* ordered ZnS₀.₅Se₀.₅ (010) surface in Cm, No. 8, slab thickness = 9.7 Å: PBE0@PBE calculated electronic band gap 4.07 eV
* CuPt-ordered In₀.₅Ga₀.₅P (112̄0) surface, slab thickness = 8.1 Å: HSE06@PBE calculated electronic band gap 2.04 eV; vs measured: bulk In0.5Ga0.5P (CuPt-ordered, R3m): band gap = 1.8 eV (298 K, spontaneously ordered sample, approximate value)
* Bi₂Cl₅F in I4/mmm, No. 139: GLLB-SC calculated electronic band gap 2.68 eV
* niningerite (magnesium monosulfide), (001) facet, slab thickness = 12.9 Å: HSE06@PBE calculated electronic band gap 3.83 eV
* LaC2 in Fmmm: r2SCAN+SOC calculated electronic band gap 0.00 eV; vs measured: LaC2 (I4/mmm): band gap = 0 eV (a metal, no gap)
* 1T-hafnium(IV) sulfide in P3̄m1, No. 164, atomically thin sheet, 3-layer stack: DFT (PBE) calculated electronic band gap 1.23 eV; vs measured: bulk HfS2 (P-3m1): band gap = 2.0 eV (indirect)
* Zr₂Sn₃S₅Se₅ in P3m1, No. 156: PBE+D3(BJ) calculated electronic band gap 0.37 eV
* diamond cubic Si in Fd-3m, (001) surface, 9.6 Å film, hydrogen-capped: HSE06 hybrid DFT calculated electronic band gap 2.02 eV; vs measured: bulk Si (cubic, Fd-3m): band gap = 1.12 eV (298 K)